orthorhombic calcium chloride (space group Pnnm, no. 58)
functional: DFT-PBEsol
remark: doubtful: the cell may not be fully relaxed
lattice parameter a: 6.278 Å
cell length b: 6.395 Å
ρ: 2.223 g/cc
observed: a = 6.261, b = 6.429, c = 4.167 Å (298 K, X-ray powder diffraction, on the paper's own axes), density = 2.15 g/cm³ (hydrophilite)

BST50 (space group P4/mmm, no. 123), under biaxial strain of -0.75% in the (001) plane
functional: DFT (LDA)
lattice parameter a: 5.488 Å
lattice parameter c: 3.922 Å
ρ: 5.858 g/cc
avg. NN distance r_NN: 2.104 Å
minimum distance from Sr to its nearest neighbors: 2.736 Å
longest Sr bond length in the first coordination shell: 2.744 Å

ZrWSe5 (space group I4mm, no. 107), under an applied pressure of 1.5 GPa
functional: DFT-PBE
lattice parameter a: 6.864 Å
lattice parameter c: 11.75 Å
ρ: 4.018 g/cc
avg. NN distance r_NN: 2.399 Å
minimum distance from Zr to its nearest neighbors: 2.479 Å
longest Zr bond length in the first coordination shell: 2.552 Å

NaMnAlF6 (space group P321)
functional: PBE+U
lattice parameter a: 8.927 Å
lattice parameter c: 4.889 Å

YCI, sheet, +2% uniaxial strain along a shortest lattice vector
functional: DFT-PBE
lattice parameter a: 3.989 Å
cell length b: 7.308 Å
avg. NN distance r_NN: 2.262 Å
separation of the outermost nuclei along the surface normal: 6.911 Å
minimum distance from C to its nearest neighbors: 1.326 Å
longest C bond length in the first coordination shell: 1.326 Å

Ga4C (space group R-3m, no. 166)
functional: DFT-r2SCAN
lattice parameter a: 7.505 Å
lattice parameter c: 17.14 Å
ρ: 5.200 g/cc
avg. NN distance r_NN: 2.048 Å
minimum distance from Ga to its nearest neighbors: 2.098 Å
longest Ga bond length in the first coordination shell: 2.652 Å

CdHgSSe (space group R3m)
functional: DFT-PBEsol
lattice parameter a: 4.236 Å
lattice parameter c: 20.71 Å
ρ: 6.565 g/cc
avg. NN distance r_NN: 2.560 Å

ordered Ge0.3Si0.7 (space group Cm, no. 8)
functional: DFT (LDA)
lattice parameter a: 12.80 Å
cell length b: 3.865 Å
lattice parameter c: 9.451 Å
ρ: 3.383 g/cc
avg. NN distance r_NN: 2.348 Å
β (conventional cell): 119.5 degrees

ZnC2S4 (space group P21/c, no. 14)
functional: r²SCAN+D3(BJ)
lattice parameter a: 6.288 Å
cell length b: 6.100 Å
lattice parameter c: 7.579 Å
ρ: 2.802 g/cc
avg. NN distance r_NN: 1.723 Å
β (conventional cell): 117.5 degrees

TiTaCo3Al3 (space group Pmm2, no. 25)
functional: DFT-PBEsol
lattice parameter a: 3.617 Å
cell length b: 3.796 Å
lattice parameter c: 7.719 Å
ρ: 7.624 g/cc
avg. NN distance r_NN: 2.560 Å
minimum distance from Ta to its nearest neighbors: 2.632 Å

Sr2HfZrO6 (space group P4/mcc), +0.75% biaxial strain in the (001) plane
functional: DFT-PBE
lattice parameter a: 5.843 Å
lattice parameter c: 8.341 Å
ρ: 6.310 g/cc
avg. NN distance r_NN: 2.205 Å
minimum distance from Zr to its nearest neighbors: 2.085 Å
longest Zr bond length in the first coordination shell: 2.120 Å

rock-salt CaS (space group Fm-3m), at 0.5 GPa
functional: DFT-PBE
lattice parameter a: 5.695 Å
ρ: 2.594 g/cc
avg. NN distance r_NN: 2.848 Å
observed: CaS (Fm-3m) at ambient pressure: a = 5.69 Å (powder, X-ray diffraction), density = 2.61 g/cm³